crystal; symmetry; case; lab value; functional; remark; result
RuPtAl2; Fmm2; -; -; HSE06; -; computed bandgap energy 0.00 eV
Au9In4; P-43m; -; -; r2SCAN; -; density of states N(E) averaged over approximately E_F ± 0.4 eV 0.206 states/eV per atom
Mn3Fe3Ga2; Pmmm; -; -; MACE-MPA-0 (machine-learned potential); -; formation energy per atom -0.08 eV/atom
InPb2; I4/mmm; -; -; HSE06; -; computed bandgap energy 0.00 eV
Ta7In; Cmmm; at 6 GPa; -; r2SCAN; -; cell volume per atom 17.9 Å^3/atom
RhNi7; Fm-3m; -; -; PBEsol; -; formation energy per atom 0.03 eV/atom
PdNiSn4; P4/mmm; -; -; PBEsol; -; formation energy per atom -0.33 eV/atom
Li2Se2SbPS2; Pm; -; -; r2SCAN; doubtful: it includes the strain energy of another functional's geometry; formation energy per atom -0.68 eV/atom
Co2Pd2Ni; I4mm; -; -; r2SCAN; -; cell volume per atom 12.5 Å^3/atom
PbCdS2; P3m1; at 2 GPa; -; r2SCAN; -; effective mass of electrons 0.41 m₀
TaMnRh6; P4/mmm; -; -; PBEsol+DMFT; -; "maximum long-time d-shell magnetic moment in the paramagnetic phase 3.654 μ_B; maximum equal-time d-shell moment 3.818 μ_B"
Ti5Al11; P4mm; ε_[110] = +1.2%, uniaxial; -; r2SCAN; -; ⟨ε_⊥⟩ -0.221 %
Pb3ZrTiRuO9; Amm2; -; -; PBEsol+DMFT; -; "maximum long-time d-shell magnetic moment in the paramagnetic phase 1.508 μ_B; maximum equal-time d-shell moment 1.955 μ_B"
rock-salt BaO; Fm-3m; +3% shear strain between [001] and [110]; -; GLLB-SC; doubtful; harmonic average of the effective mass of holes over crystal directions 1.104 m₀
SrCuSF; P4/nmm; -; band gap 3.1 eV; M08-SO; -; "computed minimum vertical band gap 5.364 eV; median energy of optical transitions 10.57 eV"
TaPt5; P-62m; -; -; r2SCAN; -; "theoretical density 20.56 g/cm³; mean distance to the closest neighbouring atom 2.794 angstrom; unit-cell edge length a 4.867 angstrom; c-axis lattice parameter 4.552 angstrom; average of the 12 shortest interatomic distances from the Pt site 2.802 angstrom"
C6H2Cl2O4; P21/c; at 6 GPa; C6H2Cl2O4 (P21/c): a = 7.534 Å (single crystal, 100 K, single-crystal X-ray diffraction, on the paper's own axes); r2SCAN+D3(BJ); -; "unit-cell edge length a 7.259 angstrom; unit cell dimension b 5.335 angstrom; c-axis lattice parameter 8.768 angstrom; theoretical density 2.467 g/cm³; mean distance to the closest neighbouring atom 1.258 angstrom; minimum first-shell coordination distance d_min of H 1.002 angstrom"
Ca3Au2Mg2Sb4; P-3m1; -; -; PBEsol; -; computed bandgap energy 0.00 eV
Bi2O2ClBr; -; sheet, +1% biaxial strain in its plane; -; PBEsol; doubtful; CBM depth below vacuum 4.90 eV
Fe4Co8SiGe3; Pm-3m; -; -; PBEsol; -; formation energy per atom -0.25 eV/atom
KCO2H; Cmcm; biaxial ε_∥ = -2%, (100) plane; -; PBEsol; -; "onset of the high-absorption region (α ≥ 10/μm) 5.596 eV; 589 nm reflectivity 5.731 %; index of refraction at 589 nm 1.629; optical extinction coefficient at a wavelength of 589 nm 0.000; index of refraction at 193 nm 1.468; optical extinction coefficient at a wavelength of 193 nm 0.685"
Fe2PtAu3Ir2; Pmmm; -; -; mTASK; -; computed bandgap energy 0.00 eV
chalcopyrite CuBS2; -; (100) plane strained biaxially by +1.6%, remaining dimensions unchanged; -; r2SCAN; -; "energy difference ΔE with respect to the unstrained lattice 5.721 meV atom⁻¹; average in-plane stress (σ_xx + σ_yy)/2 (tensile > 0) 4.128 GPa"
Y2GaAl4Si; Amm2; biaxial ε_∥ = +0.75%, (001) plane; -; HSE06; -; cell volume per atom 19.1 Å^3/atom
HfFe6Ge6; P6/mmm; biaxial ε_∥ = -2.4%, (10-10) plane; unstrained HfFe6Ge6 (P6/mmm): volume 13.48 Å³/atom (diffraction); PET-OMat-S (machine-learned potential); -; cell volume per atom 13.3 Å^3/atom
SrPbF6; R-3; -; -; HSE06; -; computed bandgap energy 4.94 eV
Ba4PI5; Immm; -; -; PBEsol; doubtful; effective mass of electrons 0.48 m₀
SbGa3Se4Te2; Cm; -; -; PBEsol; doubtful; harmonic average of the effective mass of holes over crystal directions 0.555 m₀
Ta2Nb2C5; Cm; -1.2% biaxial strain in the (001) plane; -; r2SCAN; -; "longest C–X distance (X = first-shell neighbor) 2.336 angstrom; strain component in the direction normal to (001) 0.787 %"
C10H16N2O2; P-1; at 1 GPa; -; r2SCAN+D3(BJ); -; softest optical mode frequency at q = 0 (negative if unstable) 81.85 cm⁻¹
InAl5NSb5; P3m1; -; -; PBEsol; -; cell volume per atom 26.6 Å^3/atom
AgCu3S2; R-3m; -; -; LAK; -; computed bandgap energy 0.00 eV